In the lab, LiTaO3 (R3c) shows a = 5.153, c = 13.781 Å (diffraction) and a density of 7.45 g/cm³ (3m, single crystal). PBE predicts that ferroelectric LiTaO<sub>3</sub> has a lattice constant a of 5.193 Å, a lattice constant c of 13.93 Å, a density of 7.226 g/cm³, a mean distance to the nearest neighbour of 1.956 Å and a mean distance from Ta to its 6 nearest neighbours of 2.007 Å.
As measured, InSe (layered, R3m) has an electron affinity of 4.45 eV (few layers). HSE06@PBE predicts that a 2D form of 3R-InSe (1L) has an electron affinity of 4.13 eV.
PET-OMAD-S (machine-learned potential) gives TiMoN<sub>2</sub> in #187 (remark: without LO-TO splitting) a top optical phonon of 605 cm-1.
r2SCAN predicts that the (11-20) surface of ilmenite-type ZnGeO3 in R-3 (10.0 Å film) (remark: doubtful: the cells may differ in a second way, such as a distortion that only some of them made, so their differences needn't come from the stated change) has an ionization energy of 7.53 eV.
PBE gives Sb on the Zn site (Sb<sub>Zn</sub>) in ZnSiAs<sub>2</sub> in #160 (1 out of 7) a lattice constant a of 4.025 Å, a lattice constant c of 20.04 Å, a mean distance from the doped site to its 4 nearest neighbours of 2.710 Å and a change in volume per atom of 3.919 %.
PBEsol gives ReSb4 in P-1 a density of states within about 0.2 eV of the Fermi level of 0.359 states/eV per atom.
LDA gives W<sub>2</sub>ReMoS<sub>7</sub>Se in #6 a density of states within about 0.4 eV of the Fermi level of 0.226 states/eV per atom.
r2SCAN gives the (110) elpasolite Cs<sub>2</sub>NaInCl<sub>6</sub> surface (d<sub>slab</sub> = 7.4 Å) an electron affinity of 3.29 eV.
RPBE predicts that a sheet of H2MnO2 has a largest spin moment on one atom of 4.636 μB.
r2SCAN gives ordered Mo<sub>0.5</sub>W<sub>0.5</sub>O<sub>3</sub> in #99 a lattice constant a of 5.296 Å and a lattice constant c of 4.013 Å.
PBE gives the (11-20) surface of GeSiC in P3m1 (5.0 Å film) a density of states within about 0.2 eV of the Fermi level of 0.456 states/eV per atom.
r2SCAN gives Ge substituting for Al in GaAlO3 in R32 (1 in 8) a substitution energy of 6.68 eV.
PET-OMat-S (machine-learned potential) gives HfZr<sub>2</sub>NbTi<sub>4</sub>Si<sub>8</sub> in #25 (remark: doubtful: the cell and its end members may not have kept one structure) an energy of mixing from Zr3NbTi4Si8 and Hf3NbTi4Si8 in the Pmm2 structure of 0.449 meV/atom.
PW91 predicts that the (11-20) AlBN<sub>2</sub> surface in #156 (d<sub>slab</sub> = 5.7 Å) has a calculated band gap of 2.36 eV.
r2SCAN gives a neutral Se interstitial (Se<sub>i</sub>) in Cd<sub>3</sub>HgS<sub>3</sub>Se in #156 (32 atoms per supercell) a largest shift of a host atom of 1.258 Å.
PBE+D3(BJ) gives a 2D form of WMo<sub>2</sub>SnTe<sub>8</sub> in #6 (1L) a mean distance to the nearest neighbour of 2.779 Å, a height between the outermost atoms of 11.30 Å, a lattice constant a of 3.506 Å and a lattice constant b of 6.277 Å.
LDA predicts that the (11-20) Cu<sub>2</sub>InAlSe<sub>4</sub> surface in #164 (d<sub>slab</sub> = 7.9 Å) has a calculated band gap of 1.61 eV.
r2SCAN predicts that a Zn substitutional on B (next to 3 N) in B4N3As in Pmm2 (substituted fraction x = 1/16) has a lattice constant a of 2.769 Å, a lattice constant b of 5.687 Å, a lattice constant c of 4.020 Å, a mean distance from the doped site to its 3 nearest neighbours of 1.912 Å and a change in volume per atom of 3.587 %.
PET-OMat-S (machine-learned potential) gives the (11-20) surface of GaAl2PAs2 in P3m1 (7.9 Å film) a surface energy of 0.69 J/m2.
PET-MAD-S 1.6 (machine-learned potential) gives the (11-20) VWCN surface in #160 (d<sub>slab</sub> = 9.1 Å) a surface energy of 2.35 J/m2.
RPBE predicts that Ag on the Mg site (Ag<sub>Mg</sub>) in MgLu<sub>2</sub>S<sub>4</sub> in #141 (1 out of 4) has a substitution energy of 3.39 eV.
r2SCAN predicts that the (101) CuO surface in #131 (d<sub>slab</sub> = 7.6 Å) has a mean distance to the nearest neighbour of 1.861 Å, a distance between the film's outermost nuclei of 6.029 Å and a shortest distance between two atoms of 1.829 Å.
PBE gives Mo<sub>2</sub>CuAl<sub>5</sub> in #123 a density of states within about 0.4 eV of the Fermi level of 0.194 states/eV per atom.
r2SCANh gives ordered Mg<sub>0.5</sub>Zn<sub>0.5</sub>Se in #166 a calculated widest gap near the Fermi level of 1.418 eV and a calculated gap between filled and empty levels of 1.418 eV.